First-principles data

## Cu4OS in P-43m, +2% uniaxial strain along [111], other dimensions held
HSE06 results
calculated smallest direct gap: 2.464 eV

## WTeSe, two-dimensional structure
HSE06 results
ionization potential: 5.18 eV

## B1 yttrium arsenide, at 1.5 GPa
PBEsol results
remark: without LO-TO splitting
top optical phonon: 198 cm⁻¹

## ScYAl2N4 in P4/mmm
AM05 results
volume: 11.0 Å³ per atom

## sodium bifluoride in R-3m, -3.6% uniaxial strain along [0001], other dimensions held
PBEsol results
energy relative to the unstrained cell: 4.858 meV/atom
uniaxial stress, positive in tension: -3.546 GPa

## ordered AgTa0.5Nb0.5O3 in R3, +2% biaxial strain in the (0001) plane, other dimensions held
PBEsol results
mean electron mass: 0.81 electron masses

## Lu2GdFe7Si2 in P63/mmc
PBE+U results
volume: 14.9 Å³ per atom

## KNaNiF4 in Fmm2
r2SCAN results
longest distance from K to its first shell of neighbours: 2.797 Å

## VWO5 in I4mm
MACE-MPA-0 (machine-learned potential) results
remark: without LO-TO splitting
top optical phonon: 914 cm⁻¹

## Ta4Nb3C7 in R3m, +1% biaxial strain in the (0001) plane
PBEsol results
density of states within about 0.4 eV of the Fermi level: 0.332 states/eV per atom
energy relative to the unstrained cell: 4.234 meV/atom
mean in-plane stress, positive in tension: 6.139 GPa

## Mo3ReS4Te4 in Pm, +2.4% biaxial strain in the (001) plane
r²SCAN+D3(BJ) results
density of states within about 0.4 eV of the Fermi level: 0.352 states/eV per atom
energy relative to the unstrained cell: 14.89 meV/atom
mean in-plane stress, positive in tension: 4.443 GPa

## chalcopyrite copper gallium diselenide in I-42d, +3% biaxial strain in the (001) plane
r²SCAN+D3(BJ) results
volume: 21.9 Å³ per atom
lab value: unstrained CuGaSe2 (I-42d): volume = 21.76 Å³/atom (293 K, diffraction)

## antimony arsenide in R3m, +3% shear strain between [11-20] and [0001]
r2SCAN results
density of states within about 0.2 eV of the Fermi level: 0.076 states/eV per atom
energy relative to the unstrained cell: 2.483 meV/atom
shear stress: 1.000 GPa

## YNi4B in P6/mmm, -1.5% uniaxial strain along [11-20]
PBE results
density of states within about 0.4 eV of the Fermi level: 0.559 states/eV per atom

## BaCdAsF in P4/nmm
LDA results
remark: doubtful
static permittivity: 18.2

## Si5C4Ge in P3m1, at 8 GPa
PBEsol results
density of states within about 0.2 eV of the Fermi level: 0.170 states/eV per atom

## As in P63/mmc
r²SCAN+D3(BJ) results
remark: doubtful
density of states within about 0.4 eV of the Fermi level: 0.379 states/eV per atom

## FeZnPBr in Pm, -0.8% biaxial strain in the (100) plane
PBE results
lattice constant a: 6.927 Å
lattice constant b: 3.423 Å
lattice constant c: 7.076 Å
density: 5.187 g/cm³
mean distance to the nearest neighbour: 2.440 Å
shortest distance from P to its first shell of neighbours: 2.296 Å

## ordered InSe0.5S0.5 in P3m1, at 1.5 GPa
PBE+D3(BJ) results
calculated band gap: 0.53 eV

## lonsdaleite silicon, +3.6% biaxial strain in the (0001) plane
r2SCAN results
remark: without LO-TO splitting
top optical phonon: 498 cm⁻¹
lab value: unstrained Si (4-layer polytype, P63/mmc): highest zone-centre phonon = 516 cm⁻¹ (powder, Raman at room temperature)

## magnesium silicon nitride in R3m
PBE results
volume: 11.1 Å³ per atom

## HfZrTa3NbC6 in Cm
r2SCAN results
density of states within about 0.4 eV of the Fermi level: 0.287 states/eV per atom

## ordered Hf0.25Zr0.75Se2 in P-43m
LDA results
remark: doubtful
hole mass (harmonic mean over directions): 0.308 m_e

## ordered ScTa0.5Nb0.5N2 in P3m1, +2.4% biaxial strain in the (11-20) plane
PBE results
remark: doubtful
energy relative to the unstrained cell: 20.68 meV/atom

## ordered Sn0.5Ge0.5S0.5Se0.5 in P21/m, -0.5% biaxial strain in the (001) plane
HSE06@PBE results
calculated band gap: 0.93 eV

## vanadium(III) chloride, two-dimensional structure
BLYP results
net moment: 0.50 μB per atom

## MnFeCo6 in P4/mmm
revPBE results
density of states within about 0.2 eV of the Fermi level: 1.356 states/eV per atom
spin polarisation near the Fermi level: -23.10 %
largest spin moment on one atom: 2.609 μB

## ScNbZr2Cl6 in Amm2, at 1.5 GPa
rVV10 results
density: 4.088 g/cm³
mean distance to the nearest neighbour: 2.590 Å
mean distance from the Cl site to its first shell of neighbours: 2.968 Å

## MnFeGe2 in P21, +0.8% uniaxial strain along [100]
PET-OMat-S (machine-learned potential) results
energy relative to the unstrained cell: 0.437 meV/atom
uniaxial stress, positive in tension: 1.327 GPa

## Hf2PdH2 in I4/mmm
SevenNet-l3i5 (machine-learned potential) results
volume: 12.7 Å³ per atom

## rock-salt aluminum nitride, -4.5% biaxial strain in the (110) plane, other dimensions held
PBE results
remark: without LO-TO splitting
top optical phonon: 626 cm⁻¹
lab value: AlN (F-43m): highest zone-centre phonon = 646 cm⁻¹ (film, infrared spectroscopic ellipsometry)

## CrNi3 in R-3m, -1.2% biaxial strain in the (0001) plane
PBE results
density of states within about 0.2 eV of the Fermi level: 1.469 states/eV per atom
mean Fermi velocity: 2.521 10⁵ m/s
spin polarisation near the Fermi level: -29.09 %
largest spin moment on one atom: 0.435 μB
energy relative to the unstrained cell: 5.015 meV/atom
mean in-plane stress, positive in tension: -5.831 GPa